First-principles data

SrCuAs [P6<sub>3</sub>/mmc, no. 194]; DFT-HSE06; calculated widest gap near the Fermi level: 0.538 eV; calculated gap between filled and empty levels: 0.538 eV
MgSc<sub>2</sub>SnN<sub>4</sub> [Pmm2, no. 25]; DFT (LDA); calculated widest gap near the Fermi level: 0.584 eV; calculated gap between filled and empty levels: 0.584 eV
Li2TlGaSe4 [I-4], neutral Ga vacancy, 64-atom cell; DFT (LDA) (remark: doubtful); calculated widest gap near the Fermi level: 0.524 eV
CaFAt, Sb substituting for Ca in a sheet, 1 in 8; DFT-r2SCAN; calculated widest gap near the Fermi level: 0.844 eV; calculated gap between filled and empty levels: 0.844 eV
cotunnite hafnium(IV) oxide, Co substituting for Hf, 25% Co doping; evGW0@r2SCAN (remark: doubtful: the cells may be in different spin or electronic states, so their differences needn't come from the stated change); calculated widest gap near the Fermi level: 1.783 eV; calculated gap between filled and empty levels: 1.783 eV [experimental value: undoped HfO2 (phase not stated): band gap 6.0 eV]
BaIn2O4 [I41/amd]; DFT-HSE06; calculated widest gap near the Fermi level: 3.067 eV; calculated gap between filled and empty levels: 3.067 eV [experimental value: BaIn2O4 (monoclinic, P21/c): band gap 2.8 eV (powder, diffuse reflectance)]
trilithium niobate [I-43m, no. 217], Fe substituting for Nb, on 1 of 4 sublattice sites; DFT-HSE06; calculated widest gap near the Fermi level: 3.202 eV; calculated gap between filled and empty levels: 3.202 eV; net spin moment of the cell: 3 μB; largest spin moment on one atom: 2.610 μB
Ga4AlP5 [R3m], neutral Ga vacancy (site 1 of 4), 40-atom cell; DFT-PBEsol (remark: doubtful: the moment doesn't fit the electron count, so bands are partly filled on this k-mesh); calculated widest gap near the Fermi level: 1.119 eV; calculated gap between filled and empty levels: 0.000 eV
potassium tetrafluoropalladate(II) [P4/mmm, no. 123], neutral vacancy on the K sublattice, 28-atom simulation cell; DFT-HSE06 (remark: doubtful: a hybrid seldom loses a moment, so this one has probably kept a false state from its start); calculated widest gap near the Fermi level: 3.577 eV; calculated gap between filled and empty levels: 0.000 eV; net spin moment of the cell: 0.000 μB; largest spin moment on one atom: 0.000 μB
Ca2LaTaN4 [Pmn21], neutral Ca-on-Ta antisite, 32-atom cell; DD-r2SCANH; calculated widest gap near the Fermi level: 1.861 eV; calculated gap between filled and empty levels: 1.119 eV; net spin moment of the cell: 3 μB; largest spin moment on one atom: 0.741 μB
3R-silver gallate, Pb substituting for Ag, on 1 of 7 sublattice sites; DFT-HSE06 (remark: doubtful: a hybrid seldom loses a moment, so this one has probably kept a false state from its start); calculated widest gap near the Fermi level: 2.283 eV; calculated gap between filled and empty levels: 0.000 eV; net spin moment of the cell: 0.000 μB; largest spin moment on one atom: 0.000 μB [experimental value: undoped AgGaO2 (α, R-3m): band gap 2.4 eV]
Li2HfTeO6 [R3], neutral Hf vacancy, 70-atom cell; r2SCAN+D3(BJ); calculated widest gap near the Fermi level: 2.791 eV; calculated gap between filled and empty levels: 0.000 eV [experimental value: undoped Li2HfTeO6 (R3): band gap 3.98 eV (powder)]
Ba<sub>2</sub>ScTaO<sub>6</sub> [P4/mmm, no. 123]; DFT (LDA); calculated widest gap near the Fermi level: 2.839 eV; calculated gap between filled and empty levels: 2.839 eV [experimental value: Ba2ScTaO6 (Fm-3m): band gap 4.66 eV (powder, diffuse reflectance)]
SnBiSbTe<sub>4</sub>, Ge substituting for Bi in a sheet, on 1 of 4 sublattice sites; DFT-r2SCAN; calculated widest gap near the Fermi level: 0.861 eV; calculated gap between filled and empty levels: 0.000 eV
Rb2HgC4N4 [I41/amd], neutral C-on-N antisite, 44-atom cell; DFT-r2SCAN; calculated widest gap near the Fermi level: 4.203 eV; calculated gap between filled and empty levels: 1.186 eV
1T-TiS2 [P-3m1]; MGGAC; calculated widest gap near the Fermi level: 0.424 eV; calculated gap between filled and empty levels: 0.424 eV [experimental value: optical gap 0.7 eV (C6, 298 K, Ti1+xS2, x near 0)]
Ra<sub>2</sub>TeF<sub>2</sub> [I4/mmm, no. 139]; DFT-HSE06; calculated widest gap near the Fermi level: 3.307 eV; calculated gap between filled and empty levels: 3.307 eV
tetragonal strontium hafnium oxide [I4/mcm, no. 140], Ag substituting for Sr, on 1 of 6 sublattice sites; DFT-HSE06 (remark: doubtful: the moment doesn't fit the electron count, so bands are partly filled on this k-mesh); calculated widest gap near the Fermi level: 4.744 eV; calculated gap between filled and empty levels: 0.000 eV; net spin moment of the cell: 0.500 μB; largest spin moment on one atom: 0.076 μB [experimental value: undoped SrHfO3 (cubic perovskite, Pm-3m): band gap 6.1 eV]
ordered W<sub>0.25</sub>Mo<sub>0.75</sub>Se<sub>1.5</sub>Te<sub>0.5</sub> [Pm, no. 6], S substituting for Te (next to 2 Mo and 1 W), on 1 of 4 sublattice sites; optPBE-vdW; calculated widest gap near the Fermi level: 0.878 eV; calculated gap between filled and empty levels: 0.878 eV
Al4GaInP6 [P3m1]; DFT-HSE06; calculated widest gap near the Fermi level: 1.815 eV; calculated gap between filled and empty levels: 1.815 eV
InGaAl4Sb6 [Pm], neutral In-on-Sb antisite (site 6 of 6), 48-atom cell; DFT-HSE06 (remark: doubtful: the k-mesh, or the interpolation on it, may be too coarse); calculated widest gap near the Fermi level: 0.866 eV
CuZnGaSe<sub>3</sub> [Cm, no. 8], Cd substituting for Zn, on 1 of 6 sublattice sites; DD-PBE0; calculated widest gap near the Fermi level: 0.810 eV; calculated gap between filled and empty levels: 0.810 eV
geikielite (magnesium titanium trioxide), Sn substituting for Ti, on 1 of 8 sublattice sites; TPSSh; calculated widest gap near the Fermi level: 4.720 eV; calculated gap between filled and empty levels: 4.720 eV [experimental value: undoped MgTiO3 (geikielite, R-3): band gap 3.7 eV]
paratellurite (tellurium(IV) oxide); DFT-HSE06; calculated widest gap near the Fermi level: 4.144 eV; calculated gap between filled and empty levels: 4.144 eV [experimental value: optical gap 3.75 eV (α)]